Computed values

Calculations on lithium silver lead iodide (LiAgPb2I6) [R3] (4 GPa) with r²SCAN yield a low-frequency dielectric constant of 14.3.

Calculations on SbTaO4 [Pnc2] with TASK yield an electron effective mass of 2.22 m_0.

With vdW-DF-C09, we obtain for tin tungsten sulfide (SnWS4) [P1] a DOS near E_F (about ±0.4 eV) of 0.380 states/eV per atom.

Calculations on Pt5S3Se5Te2 [P3m1] (6 GPa) with LDA (VWN) yield a DOS near E_F (about ±0.4 eV) of 0.293 states/eV per atom.

With SG4, we obtain for BeCdGe2Bi4 [I-4] (in the BeCdSn2Bi4 lattice) a theoretical energy gap of 0.00 eV.

With LDA, we obtain for Sb2S2Se [R-3m] (biaxially strained by -1.5% in the (0001) plane) (remark: doubtful: it relaxed to a cell whose proportions differ from the given one's by over 8%) a theoretical energy gap of 0.00 eV. Experimentally, Sb2S2Se (alloy, Pnma) has a band gap of 1.42 eV (film, optical transmission).

With PBEsol, we obtain for ordered Cd0.8Hg0.2O [I4/m] a mean atomic volume of 13.2 Å3/atom.

With PBEsol, we obtain for titanium germanide (TiGe) [Pnma] (in the ZrGe lattice) a DOS near E_F (about ±0.2 eV) of 0.444 states/eV per atom.

Calculations on WMoRu4Cu2 [Amm2] with PBEsol yield a DOS near E_F (about ±0.2 eV) of 0.955 states/eV per atom, a Voigt–Reuss–Hill shear modulus of 107.4 GPa, a VRH Young's modulus of 287.1 GPa, a Hill-averaged Poisson ratio of 0.337, a longitudinal sound velocity v_l (polycrystalline) of 5.878 km s⁻¹ and a shear sound speed (polycrystalline) of 2.917 km s⁻¹.

Calculations on the Rh-Ag-Zn compound RhAg2Zn4 [I4/mmm] with AM05 yield a DOS near E_F (about ±0.2 eV) of 0.314 states/eV per atom.

With HSE06, we obtain for Ga3AlNAs3 [Pmm2] a theoretical energy gap of 0.63 eV.

With PET-MAD-S 1.6 (machine-learned potential), we obtain for MgAl2O4 spinel [Fd-3m] (+0.8% uniaxial strain along [110]) a mean κ_lat (T = 300 K) of 32.16 W/m-K and an orientation-averaged phonon thermal conductivity at 300 K for isotopically pure material of 32.57 W/m-K. Measurements on unstrained MgAl2O4 (spinel, Fd-3m) find a thermal conductivity of 15.1 W/(m K) (ceramic).

Calculations on the Mo-Pt-Co compound MoPt2Co [P4/mmm] with TPSS yield a DOS near E_F (about ±0.2 eV) of 0.814 states/eV per atom, an average Fermi velocity of 3.784 10⁵ m/s, a spin polarisation near the Fermi level of -45.67 % and a largest local spin magnetic moment μ_spin of 1.992 μ_B.

With PET-OMat-S (machine-learned potential), we obtain for LaNiON [Pmmm] a mean atomic volume of 13.5 Å3/atom.

Calculations on the Ta-Rh-Co compound TaRhCo [P6_3/mmc] with MACE-MPA-0 (machine-learned potential) yield a wavenumber of the lowest-lying optical phonon at the Brillouin zone centre (negative if imaginary) of 82.53 1/cm.

Calculations on Li2MgZnN2 [R3m] with PET-OMat-S (machine-learned potential) yield a mean atomic volume of 10.2 Å3/atom.

Calculations on ζ′-Au5Sn (+0.75% uniaxial deformation along [0001]) with r²SCAN+D3(BJ)-ATM+SOC (remark: doubtful: the k-mesh, or the interpolation on it, may be too coarse) yield a strain energy E_s of 0.371 meV per atom and an axial stress under uniaxial loading (tensile positive) of 0.861 GPa.

With WC, we obtain for SnSi6C [Pm] (biaxially strained by -2.25% in the (100) plane) a strain energy E_s of 13.85 meV per atom and a direction-averaged in-plane stress σ_ip (positive for tension) of -5.505 GPa.

With PBEsol, we obtain for the Mo-Nb compound Mo3Nb [Cmcm] a mean atomic volume of 15.8 Å3/atom.

With PBEsol, we obtain for zirconium indium silicide (ZrInSi2) [P4/mmm] a wavenumber of the lowest-lying optical phonon at the Brillouin zone centre (negative if imaginary) of 79.43 1/cm.

Calculations on the Ir-In compound IrIn6 [P4/mmm] with HSE06 yield a theoretical energy gap of 0.00 eV.

Calculations on NiSi2 [Fm-3m] (+2.25% biaxial strain in the (110) plane, other dimensions held) with LDA yield a theoretical energy gap of 0.00 eV.

Calculations on K3F2Br [Immm] (+4.5% uniaxial deformation along [100]) with PBEsol yield a theoretical energy gap of 4.60 eV.

With N12-SX, we obtain for AgBSe2 [Cc] a theoretical lowest direct bandgap of 2.331 eV.

With r²SCAN, we obtain for SrMgSn [Pnma] a mass per unit volume of 4.322 g/cc, a mean nearest-neighbour distance of 3.110 Å, a cell length a of 8.203 Å, a unit cell dimension b of 4.898 Å, a cell parameter along the c axis of 8.821 Å and an average nearest-neighbor distance at the 9-coordinate Sn site of 3.268 Å. In the lab, it shows a = 8.18, b = 4.92, c = 8.75 Å (diffraction, on the paper's own axes).

With r²SCAN, we obtain for TiNiGe [Pnma] a cell length a of 6.232 Å, a unit cell dimension b of 3.724 Å, a cell parameter along the c axis of 7.098 Å, a mass per unit volume of 7.225 g/cc and a mean nearest-neighbour distance of 2.437 Å. Experiment gives it a = 6.244, b = 3.747, c = 7.147 Å (powder, experimental cell quoted from ICSD 53862, on the paper's own axes) and a density of 7.11 g/cm³ (NiTiSi type, 293 K, X-ray density, X-ray diffraction).

With PET-MAD-S 1.6 (machine-learned potential), we obtain for Ba4N2FCl [R-3m] a K_0 of 45 GPa.

With vdW-DF-cx, we obtain for K4ZnSb2 [R-3m] (+2% biaxial strain in the (10-10) plane, other dimensions held) a strain energy E_s of 3.886 meV per atom and a direction-averaged in-plane stress σ_ip (positive for tension) of 0.690 GPa.

Calculations on MoGeSi [Fdd2] with PET-OMAD-S (machine-learned potential) (remark: without LO-TO splitting) yield a highest Γ-point phonon frequency of 352 1/cm.

Calculations on titanium niobium nitride (Ti5NbN6) [P-3m1] with r²SCAN yield a DOS near E_F (about ±0.4 eV) of 0.426 states/eV per atom.

With SevenNet-l3i5 (machine-learned potential), we obtain for titanium vanadium carbide (TiVC) [I4_1md] (remark: doubtful: it relaxed to a cell whose proportions differ from the given one's by over 8%) a Voigt–Reuss–Hill shear modulus of 64.94 GPa, a VRH Young's modulus of 174.0 GPa, a second-order elastic constant C11 of 277.4 GPa, a second-order elastic constant C12 of 115.0 GPa, a second-order elastic constant C13 of 154.0 GPa and a second-order elastic constant C33 of 228.7 GPa.

With LAK, we obtain for the Zr-Au-Al compound ZrAuAl [P6_3/mmc] (-3% uniaxial deformation along [11-20]) a DOS near E_F (about ±0.2 eV) of 0.481 states/eV per atom.